When MnO4S (Cmcm) is measured, the density is 3.47 g/cm³ (α, X-ray density, from lattice constants). According to PBE, MnO₄S in Cmcm has a crystal density of 3.32 g/cm³, a formation energy with respect to competing phases of -47 meV atom⁻¹ and an E_coh of 4.64 eV/atom.

According to evGW0, Mg3CdS4 in Cmmm has a calculated band gap of 3.11 eV.

At the r2SCAN level, Co₃Fe₂ in R3̄m shows a maximum local magnetic moment of 2.89 Bohr magnetons, a magnitude of the spin polarization at the Fermi level of 65 % and an E(lowest non-FM order) − E(FM) of 218 meV per magnetic atom.

Measurements on MnSb (P63/mmc) find a volume of 21.26 Å³/atom (diffraction). According to r2SCAN, NiAs-type MnSb in P6₃/mmc has an atomic volume of 21.6 Å³/atom.

At the r2SCAN level, Au₂Ni₄Si₇ in C2/m shows a net spin moment of 0.00 μB per atom.

According to r2SCAN, Cs₃Fe₂Mn₄Sb₆ in C2/m has a crystal density of 5.22 g/cm³, a formation energy with respect to competing phases of 26 meV atom⁻¹, an E_coh of 2.98 eV/atom and a Fermi-level density of states of 0.60 per eV per atom.

In experiments on Br3Ti (rhombohedral, R-3), the density is 4.24 g/cm³ (X-ray diffraction). At the r2SCAN+U+rVV10 level, Br₃Ti in Cmcm shows a crystal density of 4.18 g/cm³ and a formation energy with respect to competing phases of 46 meV atom⁻¹.

At the r2SCAN level, CuMn₃Se₄Tl in Cmme shows a ΔEf of -0.72 eV/atom.

According to PBE, Co₃MgMn₃P₄ in P6̄m2 has an atomic volume of 11.8 Å³/atom.

According to r2SCAN, rruffite (Ca₂Cu(AsO₄)₂·2H₂O) (remark: the magnetic order is undecided) has a net spin moment of 0.05 μB per atom.

At the r2SCAN level, ScCuGe in R3m (no spin) shows a ΔEf of -0.64 eV/atom.

According to r2SCAN, MnPd3 in P63/mmc has a crystal density of 10.41 g/cm³, an E_coh of 4.22 eV/atom and a Fermi-level density of states of 0.802 per eV per atom.